Computed values

We ran r²SCAN+rVV10 on Ac<sub>3</sub>BiO [Pm-3m] and found that its volume is 29 Å³/atom.
When BaMg<sub>2</sub>N<sub>2</sub> [Pnma] is calculated with r2SCAN meta-GGA, the magnetic moment is 0.0 μB/atom.
When Ba<sub>4</sub>Cu<sub>3</sub>O<sub>6</sub>(O<sub>2</sub>) [Cmcm] is calculated with r2SCAN meta-GGA, the density is 5.81 g/cm³, the energy above competing phases is 50 meV/atom and the cohesive energy is 4.73 eV/atom.
We ran r2SCAN meta-GGA on CaAuSb [F-43m] and found that its volume is 26 Å³/atom. Experimentally, CaAuSb (P63/mmc) has a volume of 23.85 Å³/atom (diffraction).
When the (100) surface of La4Si4O13 [P-1] is calculated with r2SCAN meta-GGA, the surface energy is 0.7 J/m2.
We ran r²SCAN+rVV10 on Sr2CaAs4 [Fdd2] and found that its density is 4.52 g/cm³, its energy above competing phases is 13 meV/atom and its cohesive energy is 3.76 eV/atom.
We ran r2SCAN meta-GGA on Cu<sub>2</sub>AuO<sub>3</sub> [P2/m] (remark: the magnetic order is undecided) and found that its largest atomic moment is 0.58 μB, its magnetisation is 0.15 T and its size of the spin polarisation at Fermi level is 7 %.
When SrGeO<sub>2</sub> [P2<sub>1</sub>/m] is calculated with GGA-PBEsol, the magnetic moment is 0.0 μB/atom.
When Sn<sub>2</sub>AsTe [R3m] is calculated with r²SCAN+rVV10, the bulk modulus is 36 GPa.
When Ag2HgSnTeS3 [Cm] is calculated with r²SCAN+rVV10, the density is 6.05 g/cm³, the energy above competing phases is 49 meV/atom and the cohesive energy is 3.03 eV/atom.
We ran r2SCAN meta-GGA on the (10-1) facet of LuIr<sub>4</sub>B<sub>4</sub> [P2/c] (remark: on (10−1), C next to Lu, H to Ir and Lu) and found that its energy of CH4's fragments side by side in r2SCAN is 0.04 eV.
When CdBeTe<sub>2</sub> [Pca2<sub>1</sub>] is calculated with HSE06 hybrid DFT, the theoretical least direct gap is 2.71 eV.